Calculated properties

compound & symmetry & case & method & remark & result & measured \\
\hline
Au$_7$In$_6$Sb$_2$(10$\bar{1}$0) surface & No. 164 & 7.9-Å-thick slab & r2SCAN+SOC & - & N(E) within ~0.2 eV of E$_F$ 0.295 states/eV per atom & - \\
Zn2SeTe & P3m1 & In substituting for Zn (next to 1 Se and 3 Te), 1 in 18 & DFT-r2SCAN & - & lattice constant a 4.198 angstrom; c-axis lattice parameter 6.875 angstrom; mean dopant-site bond length (CN = 4) 2.773 angstrom; volume change per atom 2.252 % & - \\
La3MoO6 & R-3 & - & mBEEF & not the ground state & largest atomic spin magnetic moment 2.500 Bohr magnetons & - \\
NbSiC$_2$(1 0 0) surface & No. 31 & 6.3-Å-thick slab & DFT-PBEsol & - & electron affinity (EA) 4.2 eV & - \\
L21 VRu$_2$Ga & - & - & DFT-r2SCAN & - & theoretical energy gap 0.0 eV & - \\
Ti$_4$C$_2$SbP(11$\bar{2}$0) surface & No. 187 & 6.3-Å-thick slab & DFT-PBEsol & - & work function 4.0 eV & - \\
Bi2Te2Se & P21/m & - & DFT-HSE06 & - & formation energy per atom -0.2 eV atom⁻¹ & Bi2Te2Se (R-3m): formation enthalpy = -101.6 kJ/mol (powder, 298 K, EMF of concentration cells) \\
Li2H6SO3 & Amm2 & - & PBEsol+D3 & doubtful: it includes the strain energy of another functional's geometry & E$_{mix}$ (ref. LiH$_3$O$_2$ and LiH$_3$S$_2$, both C2/m) 4.098 meV/atom & - \\